DFT results

Compound, Space group, Case, experiment, Theory, Remark, Result
tetragonal Pb3O4, -, "Ge-for-Pb substitution (3-fold site), 1 in 12", "undoped Pb3O4 (P42/mbc): band gap = 2.1 eV (powder, optical)", TM, -, calculated largest spacing between adjacent energy levels near the Fermi level 0.783 eV; calculated ε(lowest unoccupied) − ε(highest occupied) 0.783 eV
Au7Cu2, #189, -, -, r²SCAN, -, E_form 0.01 eV atom⁻¹
Y6Zn5Al, Cmmm, "(010) surface, 7.5 Å film", -, HSE06, doubtful: it includes the strain energy of another functional's geometry, surface energy per unit area 1.13 J/m^2
MnFe2Ge, -, "(110) slab, about 8 Å thick, with Co for the outermost Fe", -, r²SCAN, doubtful, work function φ 4.53 eV
KIO2F2(100) surface, #29, 8.3 Å film, -, vdW-DF, -, ionisation energy 6.27 eV
La3Pd2Ag, R-3c, "(11-20) surface, 7.7 Å film", -, vdW-DF2, "doubtful: the cells may differ in a second way, such as a distortion that only some of them made, so their differences needn't come from the stated change", work function φ 3.32 eV
Rh3Ga4, #166, "neutral Rh monovacancy (11-fold site), 28-atom cell, Rh-rich", -, PBEsol, -, E_f 1.44 eV
MgSn5(10-10) surface, #189, 4.9 Å film, -, MACE-MPA-0 (machine-learned potential), -, surface energy per unit area 0.31 J/m^2